PBEsol+D3(BJ) predicts that Rb2SnBr3I3 (space group Fmm2, no. 42) (remark: doubtful: it includes the strain energy of another functional's geometry) has a formation energy of -1.4 eV/atom. LDA predicts that CoFe (space group P2_1/m, no. 11) (remark: doubtful: it includes the strain energy of another functional's geometry) has a formation energy of 0.1 eV/atom. SCAN gives TiCoGe (space group P31m, no. 157) (remark: doubtful: it includes the strain energy of another functional's geometry) a formation energy of -0.6 eV/atom. PBE gives InAl3O6 (space group R3) a formation energy of -2.6 eV/atom. revTPSS predicts that a 2D sheet of MgSn5O6 (space group Pm, no. 6) (number of layers: 1) (remark: doubtful: it includes the strain energy of another functional's geometry) has a formation energy of -1.5 eV/atom. r²SCAN predicts that ordered Sc0.6Al0.4N (space group C2/m, no. 12) has a formation energy of -1.8 eV/atom. PBE predicts that Cr4Mo3WN8 (space group P-3m1, no. 164) (remark: doubtful) has a formation energy of -0.4 eV/atom. revPBE predicts that LiAgBi2I8 (space group C2/m, no. 12) (remark: doubtful: it includes the strain energy of another functional's geometry) has a formation energy of -0.6 eV/atom. r²SCAN+D3(BJ) gives a sheet of Sn2SSe3 (space group P21/m) (1 layer) a formation energy of -0.4 eV/atom. PET-MAD-S 1.6+D3(BJ) (machine-learned potential) gives Sb4SeS3I4 (space group Pm, no. 6) a formation energy of -0.5 eV/atom. PBE+D3 gives CuSnO2 (space group P4mm, no. 99) (remark: doubtful: it includes the strain energy of another functional's geometry) a formation energy of -0.8 eV/atom. PBE+D3(BJ) gives ordered Mo0.5W0.5Se2 (space group C2/m, no. 12) a formation energy of -0.6 eV/atom. PBEsol gives ordered Hf0.2Zr0.8N (space group I4/m, no. 87) a formation energy of -2.0 eV/atom. LDA predicts that HfGeSi2O8 (space group I-4m2, no. 119) (remark: doubtful: it includes the strain energy of another functional's geometry) has a formation energy of -3.0 eV/atom. PBEsol predicts that KFeCl4 (space group P2_1/c, no. 14) has a formation energy of -1.2 eV/atom. Measurements on PtAl2 (Fm-3m) find a formation enthalpy of -252 kJ/mol, or -0.8706 eV/atom (quoted from the de Boer and Pretorius compilations). MACE-MPA-0 (machine-learned potential) gives fluorite-type PtAl2 (space group Fm-3m, no. 225) a formation energy of -0.9 eV/atom. PBEsol gives Cs2PbSnI4Br2 (space group Pmmm, no. 47) a formation energy of -1.2 eV/atom. LDA gives ordered SnS1.5Te0.5 (space group Pm, no. 6) (remark: doubtful: it includes the strain energy of another functional's geometry) a formation energy of -0.3 eV/atom. PBE predicts that Al3GaAs4 (space group P-43m) has a formation energy of -0.5 eV/atom. Experiment gives IrGa (Pm-3m) a formation enthalpy of -86.6 kJ/mol (298 K, direct synthesis calorimetry). PBE gives CsCl-type IrGa (space group Pm-3m) a formation energy of -0.4 eV/atom. LDA gives FeB4 (space group Pnnm) (remark: doubtful: it includes the strain energy of another functional's geometry) a formation energy of -0.3 eV/atom. PBE+D3 predicts that ZnAl (space group R-3m, no. 166) (remark: doubtful: it includes the strain energy of another functional's geometry) has a formation energy of 0.0 eV/atom. As measured, AlCu (η2, C2/m) has a formation enthalpy of -39.9 kJ/mol. PET-OMat-S (machine-learned potential) predicts that AlCu (space group P4/mmm, no. 123) has a formation energy of -0.1 eV/atom. PET-OMat-S (machine-learned potential) predicts that LiSrAl3P4 (space group P-43m, no. 215) has a formation energy of -0.6 eV/atom. LDA predicts that a 2D sheet of ordered Zr0.5Ti0.5Se2 (space group P2/m, no. 10) (number of layers: 1) (remark: doubtful: it includes the strain energy of another functional's geometry) has a formation energy of -1.2 eV/atom. PBE predicts that YScIn2N4 (space group Pmm2, no. 25) (remark: doubtful: it includes the strain energy of another functional's geometry) has a formation energy of -0.7 eV/atom. Experiment gives GeO2 (P3221) a formation enthalpy of -551 kJ/mol, or -1.904 eV/atom (hexagonal, 298 K). LDA gives alpha-quartz GeO2 (space group P3221) a formation energy of -1.9 eV/atom. PBEsol predicts that ordered In0.75Ga0.25Te (space group I422, no. 97) has a formation energy of -0.2 eV/atom. PET-MAD-S 1.6 (machine-learned potential) predicts that a 2D sheet of ordered W0.5Mo0.5Te2 (space group Cm, no. 8) (number of layers: 1) (remark: doubtful: it includes the strain energy of another functional's geometry) has a formation energy of -0.2 eV/atom. PBE gives Co3Ge2Se2 (space group R-3m, no. 166) (remark: doubtful: it includes the strain energy of another functional's geometry) a formation energy of -0.1 eV/atom. PET-MAD-S 1.6 (machine-learned potential) gives PtCu2 (space group C2/m, no. 12) a formation energy of -0.2 eV/atom. PBE gives Ga2SbBi (space group R3m, no. 160) a formation energy of -0.1 eV/atom.